{"compound": "CuFeSb", "system": "(100) film, about 8 Å thick, with Ag for the outermost Cu", "method": "DFT-HSE06", "net magnetic moment μ [μB/atom]": 1.00}
{"compound": "FeCuO3", "space_group": "R-3", "system": "(0001) facet, 4.5 Å thick film", "method": "DFT-PBEsol", "remark": "not the ground state", "net magnetic moment μ [μB/atom]": 0.59}
{"compound": "MoBiO4", "space_group": "Pnc2", "system": "(0 1 0) facet, 5.4 Å thick film", "method": "r²SCAN+SOC", "net magnetic moment μ [μB/atom]": 0.14}
{"compound": "CrB-type MnB", "method": "DFT (LDA)", "net magnetic moment μ [μB/atom]": 0.93, "measured": "saturation moment per atom 0.77 μB (10 K, vibrating-sample magnetometry)"}
{"compound": "CuAgMnSiS4", "space_group": "I-4", "method": "DFT-r2SCAN", "net magnetic moment μ [μB/atom]": 0.62}
{"compound": "perovskite NaCoF3", "system": "(1 0 0) facet, 5.6 Å thick film", "method": "DFT-r2SCAN", "remark": "not the ground state", "net magnetic moment μ [μB/atom]": 0.60}
{"compound": "Sc5IrIn4", "space_group": "P4/mmm", "system": "(1 1 0) facet, 8.9 Å thick film", "method": "DFT-HSE06", "remark": "doubtful: a missing or small moment may come from starting with too little spin, or none", "net magnetic moment μ [μB/atom]": 0.03}
{"compound": "Ta4VS8", "space_group": "Cm", "method": "AM05", "net magnetic moment μ [μB/atom]": 0.19}
{"compound": "Pu2Pd2In", "space_group": "P4/mbm", "system": "(1 0 0) facet, 7.4 Å thick film", "method": "DFT (LDA)", "remark": "not the ground state", "net magnetic moment μ [μB/atom]": 2.22}
{"compound": "BaY2Ag3", "system": "(110) film, approximately 8 Å thick, indexed in the ordered unit cell, with Eu on the outermost Ba sites", "method": "DFT-HSE06", "net magnetic moment μ [μB/atom]": 0.85}
{"compound": "RhCoNiAl3", "space_group": "P3m1", "system": "(11-20) surface, 4.1 Å film", "method": "DFT-PBEsol", "net magnetic moment μ [μB/atom]": 0.00}
{"compound": "NbCo2Ga", "space_group": "Fm-3m", "system": "(110) surface, 6.2 Å film", "method": "DFT-r2SCAN", "net magnetic moment μ [μB/atom]": 0.33}
{"compound": "Sc5CoGa4", "space_group": "P4/mmm", "system": "(1 1 0) facet, 4.5 Å thick film", "method": "DFT-PBEsol", "net magnetic moment μ [μB/atom]": 0.00}
{"compound": "MnFe8", "space_group": "I4/mmm", "system": "(1 1 0) facet, 11.8 Å thick film", "method": "SOGGA", "net magnetic moment μ [μB/atom]": 2.05}
{"compound": "paramontroseite VO2", "space_group": "Pnma", "system": "(1 0 0) facet, 4.6 Å thick film", "method": "DFT-PBEsol", "net magnetic moment μ [μB/atom]": 0.33}
{"compound": "Ir2Co5", "space_group": "C2/m", "method": "DFT-PBEsol", "remark": "doubtful: two programs disagree under PBEsol", "net magnetic moment μ [μB/atom]": 0.61}
{"compound": "CoCrAs2", "space_group": "Pmn2_1", "system": "(1 0 0) facet, 3.5 Å thick film", "method": "rMS-RPBEl", "net magnetic moment μ [μB/atom]": 0.97}
{"compound": "Cs2NiCl5", "space_group": "I4mm", "system": "(100) surface, 10.8 Å film", "method": "DFT-r2SCAN", "net magnetic moment μ [μB/atom]": 0.12}
{"compound": "Fe3Si4", "space_group": "C2/m", "system": "(0 1 0) facet, 5.4 Å thick film", "method": "DFT-PBEsol", "net magnetic moment μ [μB/atom]": 0.48}
{"compound": "K4CuP2", "space_group": "R-3m", "method": "DFT-PBEsol", "net magnetic moment μ [μB/atom]": 0.14}
{"compound": "CrAl3", "system": "(0001) film, about 9 Å thick, with zinc in place of the outermost aluminum", "method": "HSE12s", "net magnetic moment μ [μB/atom]": 1.04}
{"compound": "Mn2Co8AlIn5", "space_group": "P2/m", "method": "DFT-HSE06", "net magnetic moment μ [μB/atom]": 1.26}
{"compound": "CoPt", "space_group": "I4_1/amd", "method": "MS-PBEl", "net magnetic moment μ [μB/atom]": 1.14, "measured": "CoPt (L1_0, P4/mmm): saturation moment per atom 0.95 μB (sample only partially ordered, neutron diffraction)"}
{"compound": "FePt8", "system": "(100) film, slab thickness ca. 8 Å, Miller indices {110} in the underlying cubic lattice, Cu substitution at the outermost Pt positions", "method": "DFT-HSE06", "net magnetic moment μ [μB/atom]": 0.47}
{"compound": "GdCd3", "space_group": "P6_3/mmc", "system": "(10-10) facet, 11.4 Å thick film", "method": "DFT-PBEsol", "net magnetic moment μ [μB/atom]": 1.81}
{"compound": "Fe2Co2Ge", "space_group": "R-3m", "method": "DFT-HSE06", "net magnetic moment μ [μB/atom]": 1.88}
{"compound": "MnCo4Ni4", "system": "(100) film, ~11 Å thick, indexed on the ordered crystal's axes", "method": "vdW-DF2", "net magnetic moment μ [μB/atom]": 1.27}
{"compound": "Cs2IrOCl5", "space_group": "Cmcm", "method": "DFT-HSE06", "net magnetic moment μ [μB/atom]": 0.22}
{"compound": "TiVGe", "space_group": "P4/nmm", "system": "(0 0 1) facet, 14.0 Å thick film", "method": "r²SCAN+rVV10", "net magnetic moment μ [μB/atom]": 0.24}
{"compound": "FeB", "space_group": "Cmcm", "system": "(1 0 0) facet, 7.1 Å thick film", "method": "DFT-PBEsol", "net magnetic moment μ [μB/atom]": 0.74}
{"compound": "NiSb2O6", "space_group": "P4_2/mnm", "system": "(1 0 0) facet, 4.7 Å thick film", "method": "DFT-PBEsol", "net magnetic moment μ [μB/atom]": 0.22}
{"compound": "GdOs2", "space_group": "P63/mmc", "system": "(10-10) surface, 4.6 Å film", "method": "DFT-r2SCAN", "net magnetic moment μ [μB/atom]": 2.63}